DFT results

Crystal & Space group & Case & Functional & Remark & E$_f$ [eV per atom] & experimental value \\
\hline
Hf3CN2 & C2/m & C2/m order with 50% unlike pairs & AM05 & doubtful: it includes the strain energy of another functional's geometry & -1.63 & - \\
Ge2ZnO3 & C2/m & - & r2SCAN meta-GGA & - & -1.25 & - \\
TiMo2S4Se2 & - & sheet & SevenNet-0 (machine-learned potential) & - & -0.94 & - \\
CdHgSeTe & Pmm2 & - & RPBE+D3 & doubtful: it includes the strain energy of another functional's geometry & -0.25 & - \\
Hf6AlSiC4 & P-6m2 & - & SCAN & doubtful: it includes the strain energy of another functional's geometry & -0.95 & - \\
SbGaAs$_2$ & Cm & - & DFT (PBE) & doubtful: it includes the strain energy of another functional's geometry & 0.02 & - \\
Be$_{12}$Co & I4/mmm & - & PET-OMat-S (machine-learned potential) & - & -0.07 & - \\
ordered MoS$_{1.5}$Se$_{0.5}$ & - & ultrathin sheet & r2SCAN meta-GGA & doubtful: it includes the strain energy of another functional's geometry & -0.91 & - \\
PtAs$_2$ & Pa$\bar{3}$ & - & DFT (PBE) & doubtful: it includes the strain energy of another functional's geometry & -0.48 & formation enthalpy -176 kJ/mol (give or take 0.051, at 298 K, from decomposition pressures by torsion effusion) \\
Y3TiO6 & P-62m & - & SevenNet-l3i5 (machine-learned potential) & - & -3.23 & - \\
IrCoSi$_2$ & Pmn2$_1$ & - & r2SCAN meta-GGA & doubtful: it includes the strain energy of another functional's geometry & -0.56 & - \\
Na$_2$TaNbO$_6$ & P4mm & - & DFT (PBEsol) & - & -2.61 & - \\
ordered Si$_{0.5}$Ge$_{0.375}$Sn$_{0.125}$ & R3m & - & DFT (PBE) & - & 0.08 & - \\
lacunar spinel V$_4$GaSe$_8$ & F$\bar{4}$3m & - & DFT (PBEsol) & - & -0.75 & - \\
FeMnO$_2$ & C2/m & - & DFT (PBE) & doubtful: it includes the strain energy of another functional's geometry & -1.04 & - \\
Re4Ag & I4/mmm & - & DFT (PBEsol) & - & 0.35 & - \\